First-principles data

1. Ba2ZnO3 in Immm, -1% uniaxial strain along [100]: rigid-ion Morse (force field) mean atomic volume 17.3 Å^3/atom; vs experiment: unstrained Ba2ZnO3 (C2/c): volume = 17.36 Å³/atom (diffraction)
2. cubic perovskite TlNiF$_{3}$: hybrid DFT (HSE06) mean atomic volume 14.0 Å^3/atom
3. cubic germanium monotelluride in #225: DFT-LDA (remark: doubtful: the gap is so narrow that the bands may be crossed or inverted) calculated E$_{g}$ (direct) 0.098 eV
4. Sc$_{3}$Au$_{5}$ in #123: PET-OMat-S (machine-learned potential) mean atomic volume 19.0 Å^3/atom
5. Pb4HgSTe4 in I4mm: r2SCAN+rVV10 mean atomic volume 31.5 Å^3/atom
6. Ni5MgAs in P4/mmm: DFT (r2SCAN) electronic DOS in a window of about ±0.2 eV centered on the Fermi energy 0.854 states/eV per atom
7. In$_{2}$AlSb$_{3}$ in #139: rVV10 calculated bandgap 0.00 eV
8. Pb3SiC6 in R3m: rev-vdW-DF2 formation energy from the elements 1.46 eV atom⁻¹
9. Hg4ZnSeTe4 in I-4m2: PET-OMAD-S (machine-learned potential) polycrystalline shear modulus in the Voigt-Reuss-Hill approximation 13.56 GPa, E$_{VRH}$ 36.87 GPa, c$_{11}$ 66.84 GPa, c$_{12}$ 25.16 GPa, c$_{13}$ 38.67 GPa, c$_{33}$ 54.32 GPa
10. Al$_{3}$B$_{5}$N$_{8}$ in #187, at 2 GPa: rev-vdW-DF2 mean atomic volume 10.6 Å^3/atom
11. monoclinic tungsten(VI) oxide in #14: DFT (r2SCAN) average electron effective mass 0.45 mₑ; vs experiment: electron mass = 0.9 m_e (298 K, approximate value)
12. orthorhombic silicon phosphide in #36: r2SCAN+rVV10 (remark: doubtful: it includes the strain energy of another functional's geometry) formation energy from the elements -0.17 eV atom⁻¹; vs experiment: formation enthalpy = -61.9 kJ/mol (298 K)
13. Hf3TiSe5Te3 in P3m1, +2.4% uniaxial strain along [1-100]: rev-vdW-DF2 mean atomic volume 26.3 Å^3/atom
14. HgZn5S5Se in P3m1, -1.6% uniaxial strain along [0001]: M11 calculated bandgap 6.74 eV
15. HgZn$_{4}$S$_{2}$Se$_{3}$ in #160, ε$_{biax}$ = -1.6% in the (10$\bar{1}$0) plane: DFT (r2SCAN) calculated E$_{g}$ (direct) 1.254 eV
16. silicon carbide (SiC) in #115: GFN1-xTB (tight binding) electronic DOS in a window of about ±0.2 eV centered on the Fermi energy 0.344 states/eV per atom
17. Mg3Nb2O8 in C2/m: hybrid DFT (HSE06) mean atomic volume 11.8 Å^3/atom
18. C$_{2}$H$_{6}$Cd in #14, +4.5% shear deformation between [010] and [100]: sX-LDA calculated bandgap 4.03 eV
19. PbLi$_{4}$P$_{2}$ in #65: r2SCAN+D3(BJ) mean atomic volume 17.4 Å^3/atom
20. NbIrSi in #74: MACE-MPA-0 (machine-learned potential) polycrystalline shear modulus in the Voigt-Reuss-Hill approximation 99.89 GPa, E$_{VRH}$ 263.3 GPa, Poisson's ratio (Voigt–Reuss–Hill average) 0.318, polycrystalline longitudinal elastic wave velocity v$_{l}$ 5.666 km s⁻¹, isotropic aggregate V$_{S}$ 2.927 km s⁻¹, θ$_{D}$ from elastic constants 396.8 K
21. ST12 silicon: hybrid DFT (HSE06) calculated E$_{g}$ (direct) 2.014 eV, median optical transition energy 3.753 eV; vs experiment: Si (Fd-3m): smallest direct gap = 3.4 eV (298 K, at Γ)
22. Ge2Si3C2 in R3m: DFT (PBEsol) formation energy from the elements 0.39 eV atom⁻¹
23. C6H18Si2S in C2/c: SG4 (remark: doubtful: it includes the strain energy of another functional's geometry) formation energy from the elements -0.24 eV atom⁻¹
24. Ru5Al6 in Immm: PET-OMat-S (machine-learned potential) polycrystalline shear modulus in the Voigt-Reuss-Hill approximation 80.61 GPa, E$_{VRH}$ 208.3 GPa, Poisson's ratio (Voigt–Reuss–Hill average) 0.292, polycrystalline longitudinal elastic wave velocity v$_{l}$ 6.300 km s⁻¹, isotropic aggregate V$_{S}$ 3.414 km s⁻¹, θ$_{D}$ from elastic constants 464.4 K